DFT results

compound, symmetry, system, method, remark, calculated band gap [eV], lab value
orthorhombic CSi3, "Pmn21, #31", -, DFT (LDA), -, 0.00, -
Ti6ZnSb, P-6m2, at 7.5 GPa, DFT-PBE, -, 0.00, -
indium(II) selenide, -, "2D slab, +4% uniaxial strain along a shortest lattice vector", DFT-PBEsol, -, 1.38, -
AuMg3, P-6m2, -, AM05, -, 0.00, -
monoclinic zirconium titanium nitride (ZrTi6N7), "C2/m, #12", "+1.6% biaxial strain in the (001) plane, other dimensions held", DFT-r2SCAN, -, 0.00, -
cubic Li-Ni-Sn compound LiNi2Sn, "Fm-3m, #225", -, DFT (LDA), -, 0.00, -
tetragonal titanium tantalum niobium carbide (TiTaNbC3), "I4mm, #107", -, r²SCAN+rVV10, -, 0.00, -
delafossite CoPdO2, -, -1.5% uniaxial strain along [11-20], DFT-PBEsol, -, 0.00, "unstrained CoPdO2 (R-3m): band gap = 0 eV (a metal, no gap)"
trigonal ordered CdSe0.5Te0.5, "P3m1, #156", +1.5% biaxial strain in the (0001) plane, DFT-PBEsol, doubtful: the gap is so narrow that the bands may be crossed or inverted, 0.12, -
orthorhombic CsGeI2Br, "Pmmm, #47", "+2% uniaxial strain along [100], other dimensions held", PBE0, -, 3.12, -
cubic hafnium(IV) silicate, "F-43m, #216", "+2% biaxial strain in the (001) plane, other dimensions held", GW (G0W0 from LDA), -, 7.18, unstrained HfSiO4 (amorphous): band gap = 6.0 eV
monoclinic ordered Hf0.5Zr0.5O2, "Pc, #7", -, GW (G0W0 from PBE), -, 5.60, -